{"formula": "monoclinic ordered Mo0.25W0.75C", "sg": "No. 8", "xc": "hybrid DFT (HSE06)", "longitudinal speed of sound in a polycrystal [km/s]": 5.132, "transverse speed of sound in a polycrystal [km/s]": 2.776, "elastic Debye temperature [K]": 413.4}
{"formula": "tetragonal AlW3 intermetallic", "sg": "No. 123", "xc": "DFT-PBEsol", "lowest optical phonon at the zone centre (negative if imaginary) [cm⁻¹]": 74.74}
{"formula": "cubic titanium tin carbide (Ti3SnC)", "sg": "No. 221", "xc": "LAK", "energy of formation [eV per atom]": -0.6}
{"formula": "Sr2LaNbO6", "sg": "R-3", "case": "on the lattice of Ba2LaNbO6", "xc": "B3LYP+SOC", "calculated smallest direct gap [eV]": 5.185}
{"formula": "pyrochlore cadmium pyrotantalate", "xc": "rVV10", "calculated band gap [eV]": 2.0, "lab value": "band gap = 3.35 eV"}
{"formula": "orthorhombic WSi5C6", "sg": "No. 21", "xc": "DFT-PBEsol", "remark": "without LO-TO splitting", "top optical phonon [cm⁻¹]": 817}
{"formula": "chalcopyrite TlAgSe2", "sg": "No. 122", "xc": "AM05", "lowest optical phonon at the zone centre (negative if imaginary) [cm⁻¹]": 26.37}
{"formula": "orthorhombic cesium thallium chloride (Cs2TlCl3)", "sg": "No. 71", "case": "+0.75% biaxial strain in the (001) plane", "xc": "DFT (r2SCAN)", "energy relative to the unstrained cell [meV/atom]": 0.338, "mean in-plane stress, positive in tension [GPa]": 0.182}
{"formula": "TiAl3-type Pt3V", "case": "-0.75% uniaxial strain along [110]", "xc": "MEAM (force field)", "energy relative to the unstrained cell [meV/atom]": 0.712, "uniaxial stress, positive in tension [GPa]": -2.037}
{"formula": "Ag3ScIn2Te6", "sg": "C2", "xc": "SevenNet-0 (machine-learned potential)", "remark": "without LO-TO splitting", "top optical phonon [cm⁻¹]": 217}
{"formula": "Li6AsSb", "sg": "P-6m2", "xc": "r2SCAN+SOC", "mean electron mass [electron masses]": 0.30}
{"formula": "trigonal Al3As2Sb", "sg": "No. 157", "xc": "DFT (r2SCAN)", "density [g/cm³]": 3.911, "mean distance to the nearest neighbour [Å]": 2.492, "lattice constant a [Å]": 7.136, "lattice constant c [Å]": 6.789, "mean distance from the Al site to its 4 nearest neighbours [Å]": 2.533}
{"formula": "RbAgAu2Se2", "sg": "C2/m", "xc": "optB88-vdW", "calculated smallest direct gap [eV]": 1.842}
{"formula": "tetragonal RhPd2In3 intermetallic", "sg": "No. 123", "xc": "HSEsol+SOC", "density of states within about 0.2 eV of the Fermi level [states/eV per atom]": 0.261}
{"formula": "tetragonal Sc3RuCu2 intermetallic", "sg": "No. 123", "xc": "DFT (r2SCAN)", "energy of formation [eV per atom]": -0.4}
{"formula": "rhombohedral bismuth", "case": "+3% uniaxial strain along [1-100], other dimensions held", "xc": "BEEF-vdW", "density of states within about 0.2 eV of the Fermi level [states/eV per atom]": 0.123, "energy relative to the unstrained cell [meV/atom]": 5.712, "uniaxial stress, positive in tension [GPa]": 1.588}
{"formula": "triclinic ordered Ba1.5Ca2.5Cd", "sg": "No. 1", "xc": "DFT (r2SCAN)", "volume [Å³ per atom]": 43}
{"formula": "cubic TaCo2Al intermetallic", "sg": "No. 225", "case": "-1.5% biaxial strain in the (001) plane", "xc": "TASK", "density of states within about 0.2 eV of the Fermi level [states/eV per atom]": 0.190, "mean Fermi velocity [10⁵ m/s]": 5.104, "spin polarisation near the Fermi level [%]": 99.83, "largest spin moment on one atom [μB]": 1.243, "lab value": "unstrained TaCo2Al (Fm-3m): ordered moment = 0.75 μB (for Co)"}
{"formula": "orthorhombic GaInS2Se", "sg": "No. 36", "xc": "HSE06+D3(BJ)", "bulk modulus [GPa]": 45}
{"formula": "monoclinic PbThRbCsS4", "sg": "No. 10", "xc": "PBEsol+SOC", "calculated band gap [eV]": 1.8}
{"formula": "Rb2MoO2S2", "sg": "C2/c", "xc": "hybrid DFT (HSE06)", "lowest optical phonon at the zone centre (negative if imaginary) [cm⁻¹]": 34.06}
{"formula": "orthorhombic beryllium mercury zinc selenide (BeHgZnSe3)", "sg": "No. 44", "xc": "DFT (r2SCAN)", "remark": "without LO-TO splitting", "top optical phonon [cm⁻¹]": 487}
{"formula": "tetragonal barium palladium germanide (BaPdGe3)", "sg": "No. 107", "xc": "DFT (r2SCAN)", "lowest optical phonon at the zone centre (negative if imaginary) [cm⁻¹]": 99.23}
{"formula": "rhombohedral AlLaAg2 intermetallic", "sg": "No. 166", "xc": "PET-OMAD-S (machine-learned potential)", "bulk modulus [GPa]": 66}